Simulation summary

SevenNet-l3i5+D3(BJ) (machine-learned potential) gives Ba$_{2}$PbTiO$_{6}$ (space group Fm-3m, no. 225) (remark: without LO-TO splitting) a highest phonon wavenumber at q = 0 (without LO–TO splitting) of 709 cm^-1. DFT-LDA gives an atomically thin sheet of gallium monotelluride (GaTe) (+0.8% biaxial strain in its plane) (remark: without LO-TO splitting) a highest phonon wavenumber at q = 0 (without LO–TO splitting) of 290 cm^-1. optB86b-vdW gives rock salt hafnium(III) nitride (space group Fm-3m, no. 225) (remark: without LO-TO splitting) a highest phonon wavenumber at q = 0 (without LO–TO splitting) of 503 cm^-1. MACE-MPA-0 (machine-learned potential) predicts that CdBe3SeTe3 (space group Pmm2) (remark: without LO-TO splitting) has a highest phonon wavenumber at q = 0 (without LO–TO splitting) of 517 cm^-1. DFT (PBEsol) predicts that TaNbP2 (space group Imm2) (+3% biaxial strain in the (001) plane) (remark: without LO-TO splitting) has a highest phonon wavenumber at q = 0 (without LO–TO splitting) of 390 cm^-1. PET-MAD-S 1.6 (machine-learned potential) gives MgPbS2 (space group R3m) (remark: without LO-TO splitting) a highest phonon wavenumber at q = 0 (without LO–TO splitting) of 331 cm^-1. DFT (PBE) predicts that KMgBi (space group P4/nmm, no. 129) (remark: without LO-TO splitting) has a highest phonon wavenumber at q = 0 (without LO–TO splitting) of 242 cm^-1. DFT (PBEsol) gives cinnabar-type mercury(II) telluride (at 1 GPa) (remark: without LO-TO splitting) a highest phonon wavenumber at q = 0 (without LO–TO splitting) of 166 cm^-1. When HgTe (zinc blende, F-43m) is measured, the highest zone-centre phonon is 116 cm⁻¹ (film, 1.5 K, resonant Raman scattering). PET-OMat-S+D3(BJ) (machine-learned potential) gives In3GaSe4 (space group P3m1) (remark: without LO-TO splitting) a highest phonon wavenumber at q = 0 (without LO–TO splitting) of 253 cm^-1. DFT (PBE) predicts that NbSiC$_{2}$ (space group P3m1, no. 156) (remark: without LO-TO splitting) has a highest phonon wavenumber at q = 0 (without LO–TO splitting) of 827 cm^-1. PET-OMat-S (machine-learned potential) gives MnRuCo$_{2}$Ni$_{4}$ (space group Pmm2, no. 25) (remark: without LO-TO splitting) a highest phonon wavenumber at q = 0 (without LO–TO splitting) of 269 cm^-1. DFT (PBE) predicts that ZrPtSi (space group F-43m, no. 216) (-1.5% biaxial strain in the (001) plane, other dimensions held) (remark: without LO-TO splitting) has a highest phonon wavenumber at q = 0 (without LO–TO splitting) of 276 cm^-1. DFT (PBEsol) gives GaAlNP (space group P3m1, no. 156) (remark: without LO-TO splitting) a highest phonon wavenumber at q = 0 (without LO–TO splitting) of 544 cm^-1. DFT (PBEsol) gives La2O3 (space group P6/mmm) (remark: without LO-TO splitting) a highest phonon wavenumber at q = 0 (without LO–TO splitting) of 568 cm^-1. Experiment gives La2O3 (P-3m1) a highest zone-centre phonon of 408 cm⁻¹ (single crystal, Raman spectroscopy). Tersoff (force field) gives SiGe (space group Pmma, no. 51) (-2% biaxial strain in the (100) plane) (remark: without LO-TO splitting) a highest phonon wavenumber at q = 0 (without LO–TO splitting) of 524 cm^-1. In experiments on Si0.5Ge0.5 (diamond-type random alloy, Fd-3m), the highest zone-centre phonon is 490 cm⁻¹ (film, 300 K, Raman scattering). GFN1-xTB (tight binding) gives wurtzite InN (space group P63mc) (+1% biaxial strain in the (10-10) plane) (remark: without LO-TO splitting) a highest phonon wavenumber at q = 0 (without LO–TO splitting) of 427 cm^-1. In the lab, InN (F-43m) shows a highest zone-centre phonon of 457 cm⁻¹ (film, Raman scattering). rev-vdW-DF2 predicts that boron monophosphide (BP) (space group P-6m2, no. 187) (remark: without LO-TO splitting) has a highest phonon wavenumber at q = 0 (without LO–TO splitting) of 965 cm^-1. In the lab, BP (zinc blende, F-43m) shows a highest zone-centre phonon of 794 cm⁻¹ (300 K, Raman scattering). DFT (PBE) predicts that wurtzite AlSb (space group P63mc) (-0.5% biaxial strain in the (11-20) plane) (remark: without LO-TO splitting) has a highest phonon wavenumber at q = 0 (without LO–TO splitting) of 314 cm^-1. Experiment gives unstrained AlSb (F-43m) a highest zone-centre phonon of 319 cm⁻¹ (infrared reststrahlen reflectivity). PBE+D3(BJ) gives pentafluorophosphorane (PF$_{5}$) (space group I4/m, no. 87) (remark: without LO-TO splitting) a highest phonon wavenumber at q = 0 (without LO–TO splitting) of 924 cm^-1. DFT (PBE) gives Al2SbAs (space group R3m) (-2.4% biaxial strain in the (0001) plane, other dimensions held) (remark: without LO-TO splitting) a highest phonon wavenumber at q = 0 (without LO–TO splitting) of 364 cm^-1. PET-MAD-S 1.6+D3(BJ) (machine-learned potential) gives TiGeSi$_{4}$N$_{8}$ (space group F-43m, no. 216) (remark: without LO-TO splitting) a highest phonon wavenumber at q = 0 (without LO–TO splitting) of 980 cm^-1. RPBE gives a sheet of CdTiCl6 (+2.4% biaxial strain in its plane) (remark: without LO-TO splitting) a highest phonon wavenumber at q = 0 (without LO–TO splitting) of 336 cm^-1. CHGNet 0.3.0 (machine-learned potential) gives hcp Ni (space group P63/mmc) (remark: without LO-TO splitting) a highest phonon wavenumber at q = 0 (without LO–TO splitting) of 290 cm^-1. DFT (PBEsol) predicts that ScGaSb2 (space group P3m1) (remark: without LO-TO splitting) has a highest phonon wavenumber at q = 0 (without LO–TO splitting) of 230 cm^-1. PET-OMat-S+D3(BJ) (machine-learned potential) predicts that 1T-HfS2 (space group P-3m1) (remark: without LO-TO splitting) has a highest phonon wavenumber at q = 0 (without LO–TO splitting) of 334 cm^-1. Experiment gives it a highest zone-centre phonon of 336 cm⁻¹ (single crystal, Raman scattering). MACE-MPA-0 (machine-learned potential) gives GeSi$_{9}$ (space group R3m, no. 160) (remark: without LO-TO splitting) a highest phonon wavenumber at q = 0 (without LO–TO splitting) of 418 cm^-1. SevenNet-l3i5 (machine-learned potential) predicts that Sn$_{2}$GeSiO$_{8}$ (space group Cmm2, no. 35) (remark: without LO-TO splitting) has a highest phonon wavenumber at q = 0 (without LO–TO splitting) of 794 cm^-1. PET-MAD-S 1.6 (machine-learned potential) gives InGaN$_{2}$ (space group P3m1, no. 156) (+0.5% biaxial strain in the (10-10) plane) (remark: without LO-TO splitting) a highest phonon wavenumber at q = 0 (without LO–TO splitting) of 653 cm^-1. PET-OMAD-S (machine-learned potential) gives a sheet of Bi2Te3 (+2.25% biaxial strain in its plane) (remark: without LO-TO splitting) a highest phonon wavenumber at q = 0 (without LO–TO splitting) of 143 cm^-1. DFT (r2SCAN) predicts that Y$_{2}$Sc$_{3}$N$_{5}$ (space group Immm, no. 71) (remark: without LO-TO splitting) has a highest phonon wavenumber at q = 0 (without LO–TO splitting) of 641 cm^-1. EAM (force field) predicts that Fe$_{3}$Co$_{2}$Ni$_{7}$ (space group Pmmm, no. 47) (remark: without LO-TO splitting) has a highest phonon wavenumber at q = 0 (without LO–TO splitting) of 311 cm^-1. GFN1-xTB (tight binding) predicts that In$_{2}$PAs (space group P-4m2, no. 115) (+1% uniaxial strain along [001]) (remark: without LO-TO splitting) has a highest phonon wavenumber at q = 0 (without LO–TO splitting) of 325 cm^-1.